Neutral Cu at an interstitial site in Mo2 S3 Se1 in Pmc21, orthorhombic (24-atom cell) was studied in LDA, where its theoretical widest band gap in the vicinity of the Fermi level equals 0.527 eV and its theoretical E_gap (HOMO-LUMO) equals 0.000 eV. In experiments on Mo2 S3 Se1 (alloy, P63/mmc), the optical gap is 1.79 eV (1 layer, photoluminescence).

Within rev-vdW-DF2, filled skutterudite LaRu4As12 is found to have a density of states N(E) averaged over approximately E_F ± 0.4 eV of 0.415 states/eV per atom.

Within LDA, a neutral Sn antisite on the Ca site (next to 12 Au and 4 Sn) in Au8 Ca3 Sn3 in P-1, triclinic (28-atom cell, from the pure elements) (remark: doubtful: it includes the strain energy of another functional's geometry) is found to have a defect formation enthalpy ΔH_f of 2.49 eV.

Au2 S2 Sn1 Te1 in Cmc21, orthorhombic was studied in r2SCAN (remark: doubtful: it includes the strain energy of another functional's geometry), where its formation enthalpy equals -0.16 eV per atom.

Within HSE06, Ga2 Mn1 Rh1 Ru2 in C2/m, monoclinic (remark: not the ground state) is found to have a density of states N(E) averaged over approximately E_F ± 0.4 eV of 0.339 states/eV per atom, a spin polarization near the Fermi level of 28.38 % and a largest single-site spin moment (m_max) of 4.055 Bohr magnetons.

Within r2SCAN, a neutral Al antisite on the Na site in a sheet of Al1 Na1 P2 Se6 (40-atom cell) is found to have an ionization potential (IP) of 4.26 eV.

The (001) surface of rock-salt GaP in Fm-3m (5.1 Å film) was studied in rSCAN, where its theoretical energy gap equals 0.00 eV. In the lab, bulk GaP (zinc-blende, F-43m) shows a band gap of 2.3 eV (indirect).

Within r2SCAN, a neutral native Al interstitial in Al1 B1 P2 in Pmn21, orthorhombic (32-atom cell, from the pure elements) is found to have a defect formation enthalpy ΔH_f of 1.97 eV.

Within PBEsol+D3(BJ), a neutral Sb monovacancy (next to 3 Al and 1 Ga) in Al1 Ga2 Sb3 in P63mc, hexagonal (36-atom cell) (remark: doubtful) is found to have a total spin magnetic moment of the cell of 0.256 Bohr magnetons and a largest single-site spin moment (m_max) of 0.025 Bohr magnetons.

Sc on the La site (site 1 of 2) in La2 O9 W2 in P-1, triclinic (1 in 4) was studied in PBEsol, where its theoretical widest band gap in the vicinity of the Fermi level equals 2.912 eV and its theoretical E_gap (HOMO-LUMO) equals 2.912 eV.

Ba1 Mg1 N1 Sr1 Zn1 in Pmmm, orthorhombic was studied in HSE06, where its density of states N(E) averaged over approximately E_F ± 0.4 eV equals 0.572 states/eV per atom.

Within r2SCAN-L, a neutral Ag monovacancy in Ag1 Al3 Ta2 in P63/mmc, hexagonal (36-atom cell) is found to have a density of states N(E) averaged over approximately E_F ± 0.4 eV of 0.297 states/eV per atom.

Fe on the Ni site in Ag1 Al2 Ni1 in P4/mmm, tetragonal (1 in 8) was studied in r2SCAN, where its density of states N(E) averaged over approximately E_F ± 0.4 eV equals 0.269 states/eV per atom, its spin polarization near the Fermi level equals -3.83 % and its largest single-site spin moment (m_max) equals 1.708 Bohr magnetons.

Fe1 Ge1 Nb1(010) in Pnma, orthorhombic (3.8 Å film) was studied in r2SCAN, where its theoretical energy gap equals 0.00 eV.

Within r2SCAN+SOC, Sr substituting for Y (site 1 of 2) in Y6PAs5 in C2/m (1 in 18) is found to have a density of states N(E) averaged over approximately E_F ± 0.4 eV of 0.137 states/eV per atom.

Within B3LYP, monoclinic zinc diarsenide is found to have a theoretical widest band gap in the vicinity of the Fermi level of 1.362 eV and a theoretical E_gap (HOMO-LUMO) of 1.362 eV. In the lab, it shows a band gap of 0.92 eV.

Within r2SCAN, a neutral Co vacancy in CoAuAgSn2 in P3m1 (30-atom cell) (remark: doubtful) is found to have an average displacement of first-nearest-neighbor atoms away from the defect site of -0.059 Å and a displacement d_max of the most displaced host atom of 1.414 Å.

Within HSE06, a neutral Zr monovacancy in Sn1 Te8 Zr3 in P63mc, hexagonal (24-atom cell) is found to have a density of states N(E) averaged over approximately E_F ± 0.4 eV of 0.283 states/eV per atom.

Within PBEsol, the (10-10) surface of Zr6PdTe2 in P-62m (6.7 Å film) is found to have a density of states N(E) averaged over approximately E_F ± 0.2 eV of 1.543 states/eV per atom.

Al1 Co1 Cu6 in P4/mmm, tetragonal was studied in r2SCAN, where its density of states N(E) averaged over approximately E_F ± 0.4 eV equals 0.351 states/eV per atom and its largest single-site spin moment (m_max) equals 1.884 Bohr magnetons.

S1 Sb3 Sc5 in P63/mcm, hexagonal was studied in r2SCAN+SOC, where its density of states N(E) averaged over approximately E_F ± 0.4 eV equals 0.681 states/eV per atom.

Within SevenNet-l3i5 (machine-learned potential), Ag1 Au2 Zn4 in R-3m, rhombohedral is found to have an atomic volume of 17.5 Å^3/atom.

Within HSE06, Ba2 O9 Si3 Sr1 in R-3m, rhombohedral is found to have a ρ_calc of 5.731 g/cc, a ⟨d_NN⟩ of 1.992 Å, a cell parameter a of 5.465 Å, a length of lattice vector c of 19.85 Å, an average distance from Ba to its 12 nearest neighbors of 2.780 Å and an average distance from Sr to its 12 nearest neighbors of 2.764 Å.

Mo2 Ta3 W2 in P-1, triclinic was studied in PET-MAD-S 1.6 (machine-learned potential), where its shear modulus (VRH average) equals 79.82 GPa, its Hill Young's modulus E_H equals 209.0 GPa, its Poisson's ratio (Voigt–Reuss–Hill average) equals 0.309, its polycrystalline longitudinal elastic wave velocity v_l equals 4.292 km/s, its polycrystalline transverse sound velocity equals 2.255 km/s and its Debye characteristic temperature from elastic data equals 294.0 K.